Mo$_{2}$TaN$_{3}$ (space group #164), at 1.5 gigapascals
functional: GGA-PBEsol
length of lattice vector a: 3.085 Å
c: 7.349 Å
ρ$_{calc}$: 11.37 g/cm³
⟨d$_{NN}$⟩: 2.153 Å
average nearest-neighbor distance at the 6-coordinate Ta site: 2.143 Å

Co2OTe (space group P3m1), +2.4% uniaxial strain along [11-20]
functional: GGA-PBEsol
length of lattice vector a: 3.400 Å
c: 5.768 Å
ρ$_{calc}$: 7.375 g/cm³
⟨d$_{NN}$⟩: 2.007 Å
minimum distance from O to its nearest neighbors: 1.822 Å
longest O–neighbour distance in the first coordination sphere: 1.987 Å

La3ScGe3 (space group P-6m2)
functional: LDA
length of lattice vector a: 4.590 Å
c: 10.30 Å
ρ$_{calc}$: 6.002 g/cm³
⟨d$_{NN}$⟩: 2.916 Å
minimum distance from La to its nearest neighbors: 2.993 Å
longest La–neighbour distance in the first coordination sphere: 3.365 Å

Bi3V3N8 (space group Pm), +2.4% uniaxial strain along [100]
functional: GGA-PBE
length of lattice vector a: 8.223 Å
lattice constant b: 3.317 Å
c: 9.161 Å
ρ$_{calc}$: 5.962 g/cm³
⟨d$_{NN}$⟩: 1.919 Å
minimum distance from Bi to its nearest neighbors: 2.194 Å

LiAlPCl (space group #186)
functional: GGA-PBEsol
length of lattice vector a: 4.122 Å
c: 12.23 Å
ρ$_{calc}$: 1.852 g/cm³
⟨d$_{NN}$⟩: 2.332 Å

Al3V2As3 (space group R32), no spin
functional: GGA-PBEsol
length of lattice vector a: 6.803 Å
c: 9.118 Å
ρ$_{calc}$: 5.557 g/cm³
⟨d$_{NN}$⟩: 2.534 Å

zirconium tetrachloride (ZrCl$_{4}$) (space group #13), [100] axis strained uniaxially by -2.4%
functional: PBE+D3(BJ)
length of lattice vector a: 6.173 Å
lattice constant b: 7.474 Å
c: 6.185 Å
ρ$_{calc}$: 2.830 g/cm³
⟨d$_{NN}$⟩: 2.393 Å
minimum distance from Zr to its nearest neighbors: 2.325 Å
observed: ZrCl4 (P2/c): a = 6.361, b = 7.407, c = 6.256 Å (X-ray diffraction, on the paper's own axes); unstrained ZrCl4 (monoclinic, P2/c): density = 2.8 g/cm³

SbGaSe$_{2}$Te (space group #12)
functional: r2SCAN+D3(BJ)
length of lattice vector a: 19.33 Å
lattice constant b: 3.923 Å
c: 6.933 Å
ρ$_{calc}$: 6.062 g/cm³
⟨d$_{NN}$⟩: 2.693 Å
lattice angle β of the conventional cell: 96.02 °

Ruddlesden–Popper Li$_{2}$SrNb$_{2}$O$_{7}$ (space group #139), +1% biaxial strain parallel to (001)
functional: GGA-PBE
length of lattice vector a: 4.019 Å
c: 18.11 Å
ρ$_{calc}$: 4.533 g/cm³
⟨d$_{NN}$⟩: 2.051 Å
minimum distance from Nb to its nearest neighbors: 1.875 Å
longest Nb–neighbour distance in the first coordination sphere: 2.092 Å
observed: unstrained Li2SrNb2O7 (I4/mmm): a = 3.958, c = 18.011 Å (diffraction)

KAuH$_{2}$O$_{2}$ (space group #6)
functional: GGA-PBEsol
remark: doubtful
length of lattice vector a: 3.053 Å

MoRh (space group #166), -1% biaxial strain parallel to (0001)
functional: GGA-PBEsol
length of lattice vector a: 2.694 Å
c: 13.51 Å
ρ$_{calc}$: 11.67 g/cm³
⟨d$_{NN}$⟩: 2.694 Å
minimum distance from Rh to its nearest neighbors: 2.694 Å
longest Rh–neighbour distance in the first coordination sphere: 2.736 Å

ordered MnS$_{0.5}$Te$_{0.5}$ (space group #166), [0001] axis strained uniaxially by +2.4%
functional: GGA-PBEsol
length of lattice vector a: 3.699 Å
c: 18.48 Å
ρ$_{calc}$: 6.134 g/cm³
⟨d$_{NN}$⟩: 2.544 Å
minimum distance from Te to its nearest neighbors: 2.859 Å
longest Te–neighbour distance in the first coordination sphere: 2.859 Å